- HCl-induced splitting of YCl2(H2O)-OY(OH)2(H2O) (Y2O3 model cluster) at its Y–O bond under aqueous conditions, reactants plus 3 explicit H2O, preformed etchant complex conc. 1 M, incoming group attaches to the metal first: r2SCAN-D4/SMD//B3LYP-D4 (remark: this method missed its lab check; the change with temperature is unreliable; the metal has fewer neighbors than in many solids, so may react far more easily than its film; the metal may hold too few waters; ωB97M-V's barriers on metals are below measured ones; forms with a further bridge, which can be much lower, were left out) log10 of the per-bond transition state theory rate in s⁻¹ at 80 °C with 1 M preformed etchant complex 3.5
- α-BiLi: TASK (remark: not checked against measurements) ρλ along the a axis at constant λ 8.32 ×10⁻¹⁶ Ω m², resistivity–mean free path product for transport along c, constant-λ approximation 18.0 ×10⁻¹⁶ Ω m², (ρ₀λ)_avg, average over transport directions, constant mean free path 10.1 ×10⁻¹⁶ Ω m²
- scission of SiCl3CH2CHCH2* into SiCl2CH2CHCH2* and Cl* on the (011) face of IrSi terminated by Si (axes b < a < c): optB88-vdW//rev-vdW-DF2 (remark: not checked against measurements) ΔE of reaction with adsorbates at infinite separation -1.48 eV
- a-SiO2 (1 OH per 6 Si, Si36O75H6 supercell), one N2 molecule: rev-vdW-DF2 on r2SCAN+rVV10 geometries (remark: not checked against measurements; the glass is a bond-switching model; in some cells the top is approximate, as no saddle converged, or the barrier is only a lower bound for its path) median Ea for permeation (highest transition state on the easiest route through the glass vs. the free gas, n = 5 cells) 0.79 eV, median Ea for diffusion (highest transition state on the easiest route through the glass vs. the most stable site, n = 5 cells) 0.99 eV
- rock-salt CV: rev-vdW-DF2 volume per atom 8.9 A^3/atom [measured: volume 9.14 Å³/atom (diffraction)]
- second transition state in the aqueous cleavage of the Si-O bond of SiF2-O in the ring SiF2O(SiH2O)4 (a cluster model of SiO2) by water, 3 further explicit waters, in pure water, associative path; at this point: H transfer: ωB97M-V/SMD//B3LYP-D4 Si–O(leaving group) Wiberg bond index 0.68, q_IAO(central Si) 1.96 e, partial charge on the leaving oxygen from intrinsic atomic orbital analysis -1.01 e
- wurtzite GaN, gallium–nitrogen divacancy, charge +2, spin 1, about Cs symmetry, nucleus: Ga with 4 N at 1.87 to 1.97 Å, 4.67 Å from the atom with the most spin: HSE06 (remark: the isotropic part lacks core polarization) principal value of A(⁶⁹Ga) closest to zero -9.14 MHz, gallium-69 hyperfine parameter along the principal axis of second-strongest coupling -11.7 MHz, ⁶⁹Ga principal hyperfine coupling constant (largest in magnitude) -11.8 MHz
- α-GeTe (R3m), antimony replacing tellurium, under the most favourable growth conditions for the dopant, Δμ_Sb = -0.28 eV and Δμ_Te = -0.08 eV relative to the elemental phases: r2SCAN+rVV10 with HSE06 band edges + a hydrogenic model with r2SCAN's band mass (remark: not checked against measurements) charge-state 0 formation energy (EF at the VB maximum) 0.88 eV
- PtSi (Pnma), random distribution of Pt on the Si sublattice, defect-to-lattice-site ratio 6.0:100, corresponding to 12% of the silicon positions: GGA-PBEsol (remark: the perfect host distorts too; a cell changed shape, which a film might not allow) typical Si–Si NN distance 2.80 Å, typical separation of Si from its nearest Pt neighbour 2.39 Å, typical Pt–Pt NN distance 2.77 Å
- one Bi interstitial in carbon-doped oxide (SiCOH) with one in four bridges being CH2, defect charge +2, EF at mid-gap, mean over cells (lowest-energy site in each): DD-PBE0 on r2SCAN geometries (remark: not checked against measurements; the glass is a bond-switching model) solution energy referenced to the isolated Bi atom 2.80 eV
- Σ51 [1-10](551) symmetric tilt boundary in a bicrystal of fcc gold: r²SCAN (remark: not checked against measurements; a lower structure may exist; the work of separation may be too high; may not be converged) work of separation per unit area 1.68 J m⁻²
- bixbyite In2O3 (Ia-3), interstitial H, charge +1: HSE06 H self-force constant along the softest principal axis 2.8 eV/Å², intermediate principal on-site spring constant k_mid of hydrogen 3.8 eV/Å², on-site IFC of H (stiffest axis) 40.1 eV/Å²
- pair of neutral Ga and Sb atoms in vacuum, lowest-energy state found, with respect to the isolated atoms: scalar-relativistic LDA (remark: not checked against measurements) interatomic potential at 1.3 Å 40.73 eV, interatomic potential at 1.4 Å 25.56 eV, interatomic potential at 1.5 Å 15.71 eV, interatomic potential at 1.6 Å 9.217 eV, interatomic potential at 1.8 Å 2.116 eV, interatomic potential at 2 Å -0.810 eV
- the aqueous cleavage of the Si-N bond of Si(NHSiH3)(OH)2-NHSiH3 (a cluster model of silicon nitride) by water (helped by H3PO4), 3 further explicit waters, etchant at 1 mol/L, associative path: PBE0-D3(BJ)/SMD//B3LYP-D4 (remark: this method missed its lab check; in ωB97M-V/SMD it lies below a neighboring minimum, so is no barrier from that side) Gibbs energy ΔG of transition state 2 (transfer of hydrogen) relative to the infinitely separated reactants at 25 °C 26.2 kJ mol⁻¹
- Σ29 (423)[11-2] symmetric tilt grain boundary in CsCl-type NiAl: LAK + Landauer transport (remark: the same calculation in r2SCAN missed its lab check on pure metals' clean boundaries) ASR (area-specific resistance) 0.546 fΩ m², mean reflection coefficient for electrons 36.6 %, area-normalized Landauer conductance 0.6701 ×10¹⁵ S/m²
- monoclinic (P21/c) Hf0.5Zr0.5O2 with La on 6.25% of the cation sites and compensating vacancies on 1.56% of the O sites, clamped to the polar phase's (001) plane at +1% biaxial strain, in its own lowest orientation, one quasi-random Hf15Zr15La2O63 cell: r2SCAN+rVV10 Q_Bader(La), mean 2.14 e, Q_Bader(Hf), mean 2.72 e, Q_Bader(Zr), mean 2.68 e, Q_Bader(O), mean -1.35 e